First-principles data

| Compound | Space group | Case | Functional | Remark | Result | experimental value |
|---|---|---|---|---|---|---|
| CrF$_6$LiV | P4$_2$nm, tetragonal | - | r²SCAN+U | - | ρ 3.71 g/cm³ | - |
| AsCsNa$_2$ | Fm-3m, cubic | - | DFT (r2SCAN) | - | ΔE$_f$ -0.4 eV per atom | - |
| KNbO$_5$RbTb | P4/nmm, tetragonal | - | DFT (r2SCAN) | - | volume 16 A^3/atom | - |
| O3-NaTiO2 | R-3m | element: Na | DFT (r2SCAN) | - | mean binding energy of sodium in the compound 1.34 eV per atom; average voltage for full Na extraction 1.34 V; volume expansion on Na insertion, relative to the empty host 19.4 %; decomposition energy after full sodium extraction (negative if stable) 168 meV/atom; energy relative to competing phases after complete removal of sodium 168 meV/atom | - |
| Na3CrO4 | I-42m | - | r²SCAN+U | the magnetic order is undecided | magnetic moment 0.1 μB per atom | - |
| MgSO4 | Cmcm | - | DFT (r2SCAN) | - | volume 11 A^3/atom | volume = 11.03 Å³/atom (300 K, diffraction) |
| As$_2$CaRh$_2$ | I4/mmm, tetragonal | - | DFT (r2SCAN) | - | maximum magnetic moment on an individual atom 0.31 μB; magnetic polarization J 0.00 T; magnitude of the spin polarisation P at the Fermi energy 0.0 %; min(E$_{non}$-FM) − E$_{FM}$ -3 meV per magnetic atom | - |
| PbZrS3 | Pnma | - | DFT (r2SCAN) | - | magnetic moment 0.0 μB per atom | - |
| Cs$_3$Se$_{12}$Y$_7$ | Pnnm, orthorhombic | - | r²SCAN+rVV10 | - | weight loss as selenium in the first decomposition step 4.8 % | - |
| CsCrF4 | P4/mmm | - | r²SCAN+U | - | ρ 4.39 g/cm³; energy relative to competing phases 11 meV/atom | - |
| BiCuS$_2$ | Pnma, orthorhombic | - | hybrid DFT (HSE06) | - | calculated E$_g$^dir 1.48 eV | band gap = 1.65 eV |
| CdMgSn | P6$_3$mc, hexagonal | - | DFT (r2SCAN) | - | ρ 5.74 g/cm³; energy relative to competing phases 96 meV/atom; cohesive energy (E$_{coh}$) 2.05 eV per atom; Fermi-level density of states 0.23 per eV per atom | - |
| NaOs$_2$P$_2$ | I4/mmm, tetragonal | compare: mixture | RPBE against the same mixture | - | RPBE formation energy with respect to the mixture of competing phases 45 meV/atom | - |
| Li$_2$O$_6$OsRu | R3, rhombohedral | - | DFT (r2SCAN) | - | ΔE$_f$ -1.5 eV per atom | - |
| NO$_2$ | R-3m, rhombohedral | - | r²SCAN+D4 | - | magnetic moment 0.0 μB per atom | - |
| Th6Ni5Bi5Sb3 | P1 | - | DFT (r2SCAN) | - | magnetic moment 0.0 μB per atom | - |